Q: What does revPBE give for rhombohedral Cd4HgTe5 [R3m] (biaxially strained by +1.6% in the (0001) plane)?
A: The energy relative to the unstrained cell is 3.275 meV/atom and the mean in-plane stress, positive in tension is 0.870 GPa.

Q: What does DFT-PBEsol give for cubic LiAg2Ga [Fm-3m]?
A: The volume is 15.3 Å³/atom.

Task: estimate the DFT (LDA) result for hexagonal zinc sulphide (initial structure: wurtzite).
Answer: computed smallest direct gap 2.036 eV
In experiments on it, the band gap is 3.89 eV (2H).

Q: What does PET-OMat-S (machine-learned potential) give for hexagonal VAl [P-6m2] (biaxially strained by +4.5% in the (0001) plane) (remark: without LO-TO splitting)?
A: The top optical phonon is 364 cm-1.

Task: estimate the AM05 result for cubic TaAg3 [Pm-3m] (+1.5% strain applied along the [111] axis).
Answer: density of states within about 0.2 eV of the Fermi level 1.794 states/eV per atom and uniaxial stress, positive in tension 2.248 GPa

Task: estimate the DFT-PBEsol result for a sheet of GeCrTe3 (+4% biaxial strain in its plane).
Answer: largest spin moment on one atom 3.132 μB

Task: estimate the DFT (r2SCAN) result for tetragonal PdPt4Ni3 [P4mm].
Answer: density of states within about 0.2 eV of the Fermi level 0.879 states/eV per atom, spin polarisation near the Fermi level -41.51 % and largest spin moment on one atom 0.959 μB

Task: estimate the DFT (LDA) result for monoclinic W3GeSi5 [Cm] (+3% strain along the [010] axis, no transverse cell relaxation) (remark: doubtful).
Answer: density of states within about 0.2 eV of the Fermi level 0.101 states/eV per atom

Q: What does PET-OMat-S (machine-learned potential) give for cubic Ru3O4 [Fd-3m]?
A: The lowest optical phonon at the zone centre (negative if imaginary) is -80.36 cm⁻¹.

Task: estimate the GW (G0W0 from PBEsol) result for anatase-type zirconium dioxide [I4_1/amd] (-1.5% strain applied along the [001] axis).
Answer: computed smallest direct gap 5.921 eV
When unstrained ZrO2 (monoclinic, P21/c) is measured, the smallest direct gap is 5.3 eV (electron energy loss spectroscopy).

Task: estimate the optB88-vdW result for cubic lanthanum hexaboride (LaB6) [Pm-3m].
Answer: density of states within about 0.2 eV of the Fermi level 0.124 states/eV per atom, shear modulus (Hill average) 127.8 GPa, Young's modulus (Hill average) 307.9 GPa, elastic constant C11 461.3 GPa, elastic constant C12 29.48 GPa and elastic constant C44 88.74 GPa
Measurements on LaB6 (Pm-3m) find a Young's modulus of 479 GPa (298 K), a C11 of 453 GPa, a C12 of 18 GPa (single crystal, 200 K, ultrasonic) and a C44 of 84 GPa (single crystal, 200 K, ultrasonic).

Q: What does DFT (r2SCAN) give for monoclinic Sc5InN6 [C2/m] (biaxially strained by +1% in the (100) plane)?
A: The computed band gap is 0.87 eV.

Q: What does HSEsol give for monoclinic SnGe2Se3 [Cm] (+4.5% shear, axes [001] and [010])?
A: The computed smallest direct gap is 0.391 eV.

Q: What does SevenNet-0 (machine-learned potential) give for monoclinic W7Co [C2/m] (remark: not the ground state)?
A: The volume is 15.6 Å³/atom.

Task: estimate the DFT-PBEsol result for rhombohedral MnCo3PbSn3 [R3].
Answer: density 10.31 g/cm³, mean distance to the nearest neighbour 2.594 Å, lattice constant a 7.143 Å, lattice constant c 8.692 Å and mean distance from the Sn site to its 8 nearest neighbours 2.749 Å

Q: What does DFT-PBEsol give for hexagonal nickel (Ni) [P6_3/mmc] (initially P63/mmc)?
A: The volume is 10.4 Å³/atom.
In the lab, Ni (Fm-3m) shows a volume of 10.94 Å³/atom (diffraction).

Q: What does DFT-PBE give for rhombohedral Sc2PbSnO6 [R-3]?
A: The density is 5.831 g/cm³, the mean distance to the nearest neighbour is 2.111 Å, the lattice constant a is 5.738 Å, the lattice constant c is 15.33 Å and the mean distance from the Sc site to its 6 nearest neighbours is 2.175 Å.

Q: What does DFT-PBE give for tetragonal KNiPS4 [P4_2/mnm] (biaxially strained by +3% in the (001) plane) (remark: doubtful)?
A: The hole mass (harmonic mean over directions) is 4.723 m_e.

Q: What does DFT (LDA) give for rhombohedral Sc2InGaO6 [R3]?
A: The energy of formation is -2.90 eV/atom.

Task: estimate the DFT-PBE result for trigonal CdHgZnS3 [P3m1] (biaxially strained by +2% in the (0001) plane).
Answer: lowest optical phonon at the zone centre (negative if imaginary) 31.56 cm⁻¹

Q: What does DFT-PBE give for rhombohedral LiF2H [R-3m] (under biaxial strain of +2% in the (0001) plane, other dimensions fixed)?
A: The static permittivity is 10.7.

Q: What does DFT-PBEsol give for orthorhombic Ti3Zn [Pmm2]?
A: The density of states within about 0.2 eV of the Fermi level is 1.036 states/eV per atom and the mean Fermi velocity is 1.519 10⁵ m/s.

Q: What does DFT-PBE give for rhombohedral Ta5W2C7 [R-3m]?
A: The density of states within about 0.4 eV of the Fermi level is 0.367 states/eV per atom, the shear modulus (Hill average) is 195.8 GPa, the Young's modulus (Hill average) is 491.4 GPa, the elastic constant C11 is 592.1 GPa, the elastic constant C12 is 189.8 GPa and the elastic constant C13 is 220.4 GPa.

Q: What does DFT (r2SCAN) give for cubic Al4P3N [P-43m]?
A: The mean electron mass is 0.26 m_e.